First-principles data

Task: estimate the DFT-PBEsol result for Hg3SSe2 (I-4m2) (on the lattice of Cd3SSe2) (remark: without LO-TO splitting).
Answer: top optical phonon 241 cm-1

Q: What does PBE+D3(BJ) give for CdCl₂ (R-3m) (biaxial ε∥ = -1%, (0001) plane) (remark: without LO-TO splitting)?
A: The top optical phonon is 225 cm-1.

In experiments on unstrained Al4C3 (R-3m), the highest zone-centre phonon is 864.4 cm⁻¹ (powder, Raman).
Q: What does DFT-PBEsol give for rhombohedral Al4C3 (R-3m) (+3% uniaxial strain along [0001], other dimensions held) (remark: without LO-TO splitting)?
A: The top optical phonon is 788 cm-1.

Q: What does PET-OMat-S (machine-learned potential) give for Mn₆AlSn (P-6m2) (remark: not the ground state; without LO-TO splitting)?
A: The top optical phonon is 302 cm-1.

Q: What does DFT-r2SCAN give for Tl₃AsSe₂S (Cm) (remark: without LO-TO splitting)?
A: The top optical phonon is 342 cm-1.

Task: estimate the DFT (LDA) result for TiSi (Cmmm) (+2% [100] uniaxial strain) (remark: without LO-TO splitting).
Answer: top optical phonon 369 cm-1

Task: estimate the PET-MAD-S 1.6 (machine-learned potential) result for Cd₂Bi₂O₇ (C2/m) (remark: without LO-TO splitting).
Answer: top optical phonon 720 cm-1

Task: estimate the PET-MAD-S 1.6+D3(BJ) (machine-learned potential) result for InGaPAs (Pmm2) (+1% biaxial strain in the (100) plane) (remark: without LO-TO splitting).
Answer: top optical phonon 320 cm-1

Task: estimate the PET-OMat-S (machine-learned potential) result for Zr₃TiZnAl₃ (Pm) (remark: without LO-TO splitting).
Answer: top optical phonon 306 cm-1

Task: estimate the DFT-PBE result for B2AlSb3 (Imm2) (remark: without LO-TO splitting).
Answer: top optical phonon 546 cm-1

Q: What does Stillinger-Weber (force field) give for Cd₃Zn₃TeS₂Se₃ (P31m) (remark: without LO-TO splitting)?
A: The top optical phonon is 418 cm-1.

As measured, Si0.75Ge0.25 (diamond-type random alloy, Fd-3m) has a highest zone-centre phonon of 502 cm⁻¹ (film, 300 K, Raman scattering).
Q: What does GFN1-xTB (tight binding) give for GeSi₃ (P3m1) (remark: without LO-TO splitting)?
A: The top optical phonon is 445 cm-1.

Q: What does PET-OMat-S (machine-learned potential) give for SrCaRu₂O₆ (Fm-3m) (remark: without LO-TO splitting)?
A: The top optical phonon is 705 cm-1.

Q: What does Stillinger-Weber (force field) give for Cd₂HgS₂Se (P3m1) ((0001) biaxial strain, ε∥ = +1.6%, ε⊥ = 0) (remark: without LO-TO splitting)?
A: The top optical phonon is 359 cm-1.

Task: estimate the PBE+D3(BJ) result for ZnSiN₂ (R3m) (remark: without LO-TO splitting).
Answer: top optical phonon 1007 cm-1

Q: What does DFT-PBEsol give for B₂PN (P-4m2) (remark: without LO-TO splitting)?
A: The top optical phonon is 908 cm-1.